Calculations on a thin film exposing the (010) face of calcium magnesium dioxide (CaMgO2) (thickness ~9 Å, Cd replacing the outermost Mg atoms) with DFT-r2SCAN yield a VBM depth below vacuum of 4.01 eV.
With DFT-HSE06, we obtain for the (11-20) surface of NiF3 in R-3 (9.6 Å film) a VBM depth below vacuum of 10.17 eV.
With DFT (LDA), we obtain for the (010) surface of SiGe in Cm, monoclinic (7.9 Å thick hydrogen-passivated film) a VBM depth below vacuum of 4.67 eV.
Calculations on the (010) surface of calcium lanthanum copper telluride (CaLaCuTe3) in P21/m, monoclinic (8.6 Å slab) with DFT-HSE06 yield a VBM depth below vacuum of 5.17 eV.
Calculations on the (11-20) surface of Al3B2As5 in R3m (7.5 Å film) with rev-vdW-DF2 yield a VBM depth below vacuum of 5.11 eV.
With rev-vdW-DF2, we obtain for an ultrathin sheet of Ge2AlTaO6 in R3, rhombohedral (2 monolayers) (remark: doubtful) a VBM depth below vacuum of 5.66 eV.
With DFT-PBEsol, we obtain for the (100) surface of cadmium mercury zinc telluride (CdHg2Zn2Te5) in I-4m2, tetragonal (4.5 Å slab) a VBM depth below vacuum of 5.06 eV.
With DFT-PBEsol, we obtain for the (110) surface of monoclinic aluminum orthoniobate in C2/m, monoclinic (3.6 Å slab) a VBM depth below vacuum of 7.34 eV.
With DFT-r2SCAN, we obtain for the (010) surface of GaAlSSe2 in Cc (23.0 Å film) a VBM depth below vacuum of 6.20 eV.
With r²SCAN+rVV10, we obtain for an ultrathin sheet of α-stannous selenide (3 monolayers) a VBM depth below vacuum of 4.65 eV. In experiments on SnSe (orthorhombic (GeS-type, Pnma)), the ionisation energy is 4.92 eV ((100) face, XPS secondary cut-off).
With DFT-PBEsol, we obtain for the (11-20) surface of caesium tribromide (CsBr3) in R-3m, rhombohedral (12.8 Å slab) a VBM depth below vacuum of 6.21 eV.
Calculations on the (100) surface of indium orthotantalate (InTaO4) in Cmmm, orthorhombic (16.9 Å slab) with r²SCAN+D3(BJ)-ATM yield a VBM depth below vacuum of 7.00 eV.